Computed values

compound; space group; theory; remark; result; measured
yttrium gallium garnet (Y3Ga5O12); -; SCAN; -; lattice constant a 12.277 Å; a = 12.29 Å (garnet, single crystal)
K2AgIn3Se6; C2/c; vdW-DF-cx; -; "lattice constant a 11.669 Å; lattice constant b 11.665 Å; lattice constant c 21.408 Å; cell angle β 98.07 degrees"; -
brannerite-type magnesium metavanadate; -; BLYP; it relaxed far from the starting structure; "lattice constant a 10.356 Å; lattice constant b 3.156 Å; lattice constant c 13.769 Å; cell angle β 106.44 degrees"; a = 9.296, b = 3.5, c = 6.741 Å (monoclinic brannerite-type, powder XRD, on the paper's own axes)
Na2Mg(CO3)2; R-3; rev-vdW-DF2; -; "lattice constant a 4.956 Å; lattice constant c 16.333 Å"; a = 4.946, c = 16.422 Å (diffraction)
YFe3; R-3m; vdW-DF3-opt2; -; "lattice constant a 5.020 Å; lattice constant c 23.973 Å"; a = 5.133, c = 24.6 Å (PuNi3 type)
hexagonal praseodymium(III) oxide; -; PBE0; -; "lattice constant a 3.885 Å; lattice constant c 6.085 Å"; a = 3.86, c = 6.018 Å (La2O3 type)
cesium triborate (CsB3O5); P212121; HSE06+D3; -; "lattice constant a 5.996 Å; lattice constant b 8.419 Å; lattice constant c 9.499 Å"; a = 6.18, b = 8.48, c = 9.17 Å (diffraction, on the paper's own axes)
NaVSi2O6; C2/c; r2SCANh; -; "lattice constant a 9.630 Å; lattice constant b 8.693 Å; lattice constant c 5.291 Å; cell angle β 106.74 degrees"; a = 9.634, b = 8.741, c = 5.296 Å (on the paper's own axes)
fcc lead; -; RPBE; -; lattice constant a 5.109 Å; a = 4.949 Å (293 K)
hP12-tungsten diboride; P63/mmc; r2SCAN+D3; -; "lattice constant a 2.998 Å; lattice constant c 13.932 Å"; a = 2.985, c = 13.878 Å (W2B5 type, arc-melted, X-ray powder diffraction)
NaGe3P3; Pmc21; HSEsol; -; "lattice constant a 3.596 Å; lattice constant b 8.362 Å; lattice constant c 10.338 Å"; a = 3.628, b = 8.407, c = 10.332 Å (93 K, diffraction, on the paper's own axes)
Na3Li(SO4)2·6H2O; R3c; RPBE; -; "lattice constant a 8.772 Å; lattice constant c 31.540 Å"; a = 8.44, c = 30.19 Å
Cs2Sb; Pnma; RPBE; it relaxed far from the starting structure; "lattice constant a 17.146 Å; lattice constant b 6.716 Å; lattice constant c 11.636 Å"; a = 15.985, b = 6.319, c = 10.995 Å (diffraction, on the paper's own axes)
HgCl; I4/mmm; r2SCAN+D4; -; "lattice constant a 4.465 Å; lattice constant c 11.014 Å"; a = 4.46, c = 10.91 Å (HgCl type)
beta-gallium oxide; -; LAK; -; "lattice constant a 12.371 Å; lattice constant b 3.074 Å; lattice constant c 5.859 Å; cell angle β 103.79 degrees"; a = 4.982, c = 13.433 Å (298 K, on the paper's own axes)
trigonal antimony triiodide; -; BEEF-vdW; -; "lattice constant a 7.779 Å; lattice constant c 22.387 Å"; a = 7.505, c = 20.966 Å (rhombohedral, 300 K, hexagonal setting, synchrotron powder XRD)